GGA-PBEsol predicts that MgZn4S4Se in Imm2 has a V/N of 20 Å^3/atom.

PET-OMat-S+D3(BJ) (machine-learned potential) gives Sc2Sb2Se3S3 in Pm a V/N of 24 Å^3/atom.

r²SCAN gives BaPt2As in I-42d a V/N of 28 Å^3/atom.

PET-OMat-S (machine-learned potential) predicts that In4FeRu3Ga4 in Imm2 has a V/N of 17 Å^3/atom.

GGA-PBEsol gives Sc2CuSe in Cmcm a V/N of 19 Å^3/atom.

GGA-PBEsol gives In2GaAsSb2 in F222 a V/N of 24 Å^3/atom.

GGA-PBEsol predicts that chalcopyrite BeCN2 has a V/N of 6 Å^3/atom.

PET-OMat-S (machine-learned potential) gives SrBiO3 in C2/m a V/N of 16 Å^3/atom. As measured, SrBiO3 (P21/c) has a volume of 15.38 Å³/atom (diffraction).

MACE-MPA-0 (machine-learned potential) predicts that BaAlP2O8 in P-3m1 has a V/N of 14 Å^3/atom.

r²SCAN gives La2Ta4SiGe3C2 in I4mm a V/N of 18 Å^3/atom.

r²SCAN predicts that Ba2Cu4Zn5 in C2/m has a V/N of 20 Å^3/atom.

PET-OMat-S (machine-learned potential) gives Sc4Rh2CoPd in C2/m a V/N of 17 Å^3/atom.

GGA-PBEsol predicts that chalcopyrite MgSnAs2 has a V/N of 28 Å^3/atom.

SevenNet-l3i5 (machine-learned potential) gives W2Co in I4/mcm a V/N of 14 Å^3/atom.

HSE12s+SOC predicts that LaAl2Si2 in Fmmm has a V/N of 19 Å^3/atom.

LDA predicts that Mn4Co8Zn3In in Pm-3m has a V/N of 11 Å^3/atom.

PET-OMat-S (machine-learned potential) gives MnSn in P6/mmm a V/N of 18 Å^3/atom.

r²SCAN predicts that BiSbGa2O6 in Cm has a V/N of 13 Å^3/atom.

r2SCAN+SOC gives wurtzite CdO a V/N of 16 Å^3/atom. As measured, CdO (Fm-3m) has a volume of 12.95 Å³/atom (diffraction).

r²SCAN predicts that CaCl2 in P42/mnm has a V/N of 28 Å^3/atom. In the lab, CaCl2 (Pnnm) shows a volume of 28.09 Å³/atom (diffraction).

GGA-PBEsol gives Sc4PdZnGa2 in R-3m a V/N of 18 Å^3/atom.

HSE gives BaCa2ScTi2O9 in P-3m1 a V/N of 12 Å^3/atom.

mBEEF gives Zr2TeSe in Pmc2_1 a V/N of 23 Å^3/atom.

MACE-MPA-0 (machine-learned potential) predicts that AuAlSeS in Cm has a V/N of 22 Å^3/atom.